{"compound": "Sr₄Sn₃Si", "space_group": "Pmm2", "system": "uniaxially strained by -1.5% along [001]", "method": "r2SCAN", "longest distance from Si to its first shell of neighbours [Å]": 2.779, "mean transverse strain [%]": 0.309}
{"compound": "Cs2InCrBr6", "space_group": "Fm-3m", "method": "MVS", "remark": "not the ground state", "electron effective mass [m_e]": 0.81}
{"compound": "MnCo₂Ni", "space_group": "P4/mmm", "method": "PBEsol", "density of states within about 0.2 eV of the Fermi level [states/eV per atom]": 1.462, "mean Fermi velocity [10⁵ m/s]": 2.279, "spin polarisation near the Fermi level [%]": 41.43, "shear modulus (Hill average) [GPa]": 136.2, "Young's modulus (Hill average) [GPa]": 343.9, "elastic constant C11 [GPa]": 368.2}
{"compound": "NiAgPd₂In₂", "space_group": "P3m1", "system": "-1% (11-20) biaxial strain", "method": "r2SCAN", "strain normal to the (11-20) plane [%]": 0.934}
{"compound": "Sr₂MgPd₄Sb₃", "space_group": "P-4m2", "system": "+1.2% (100) biaxial strain", "method": "v2-sregTM", "density of states within about 0.2 eV of the Fermi level [states/eV per atom]": 0.426}
{"compound": "RbCrSe₂", "space_group": "R-3m", "system": "parallel spins", "method": "LDA", "computed band gap [eV]": 0.7}
{"compound": "Mn6O", "space_group": "P-31m", "method": "PET-OMat-S (machine-learned potential)", "remark": "doubtful: it relaxed to a cell whose proportions differ from the given one's by over 8%", "volume [Å³/atom]": 17}
{"compound": "PbO₂", "space_group": "Pnma", "system": "uniaxial [010] strain of +3%, laterally clamped", "method": "r2SCAN", "remark": "doubtful: the average over energy may be far from the value at the Fermi level itself, and can even change the other way", "density of states within about 0.4 eV of the Fermi level [states/eV per atom]": 0.546}
{"compound": "Co₃Ir₂Si₅", "space_group": "C2/m", "system": "uniaxially strained by -1.6% along [100]", "method": "PBEsol", "volume [Å³/atom]": 12}
{"compound": "Pr₂MnIr₂", "space_group": "C2/m", "method": "PBEsol", "density [g/cm³]": 12.16, "mean distance to the nearest neighbour [Å]": 2.678, "lattice constant a [Å]": 7.040, "lattice constant b [Å]": 8.298, "lattice constant c [Å]": 7.014, "β of the conventional cell [°]": 105.9}
{"compound": "PbCd₄SSe₄", "space_group": "R3m", "method": "MACE-MPA-0 (machine-learned potential)", "volume [Å³/atom]": 24}
{"compound": "Mg₄CuGa", "space_group": "I422", "system": "pressure: 6 GPa", "method": "PBEsol", "volume [Å³/atom]": 17}
{"compound": "Fe₂InGa₃Se₈", "space_group": "C2", "system": "FM", "method": "HSEsol", "magnetic moment [μB/atom]": 0.6}
{"compound": "Ba₂Cd₂Sb₂O", "space_group": "I4/mmm", "method": "SevenNet-l3i5 (machine-learned potential)", "lowest optical phonon at the zone centre (negative if imaginary) [cm⁻¹]": -35.61}
{"compound": "W₂TiS₆", "space_group": "P-6m2", "method": "r2SCAN+rVV10", "density of states within about 0.2 eV of the Fermi level [states/eV per atom]": 0.173}
{"compound": "VTe", "space_group": "Cmcm", "system": "uniaxially strained by +2.4% along [100]", "method": "PBEsol", "magnetic moment [μB/atom]": 0.0}
{"compound": "SnS₂", "space_group": "P-6m2", "measured": "SnS2 (P-3m1): band gap = 2.34 eV (indirect absorption edge at 5-300 K)", "method": "HSE06+D3(BJ)", "computed band gap [eV]": 1.1}
{"compound": "CaOF", "space_group": "C2/m", "system": "under biaxial strain of +3.6% in the (001) plane, other dimensions fixed", "method": "mBEEF", "remark": "doubtful", "hole mass (harmonic mean over directions) [m_e]": 6.874}
{"compound": "MnRuCoGa", "space_group": "R3m", "method": "PBEsol", "remark": "doubtful", "density of states within about 0.4 eV of the Fermi level [states/eV per atom]": 0.696, "largest spin moment on one atom [μB]": 2.818}
{"compound": "Sb₂Te₃", "space_group": "P-3m1", "method": "M05-2X", "computed smallest direct gap [eV]": 2.613}
{"compound": "Mo₃S₄Te₂", "space_group": "P-3m1", "method": "r2SCAN+rVV10", "density [g/cm³]": 6.092, "mean distance to the nearest neighbour [Å]": 2.490, "lattice constant a [Å]": 3.307, "lattice constant c [Å]": 19.31, "mean distance from the Mo site to its first shell of neighbours [Å]": 2.415}
{"compound": "Zr₂GeAs₃", "space_group": "P-4m2", "method": "HSE06", "density of states within about 0.2 eV of the Fermi level [states/eV per atom]": 0.251, "elastic constant C11 [GPa]": 218.9, "elastic constant C12 [GPa]": 81.79, "elastic constant C13 [GPa]": 57.71, "elastic constant C33 [GPa]": 243.9, "elastic constant C44 [GPa]": -37.88}
{"compound": "Nb₂CoAl₃", "space_group": "R-3m", "method": "PBEsol", "density of states within about 0.2 eV of the Fermi level [states/eV per atom]": 0.800}
{"compound": "FeCo₂PtN", "space_group": "P4/mmm", "method": "TPSS", "magnetic moment [μB/atom]": 1.3}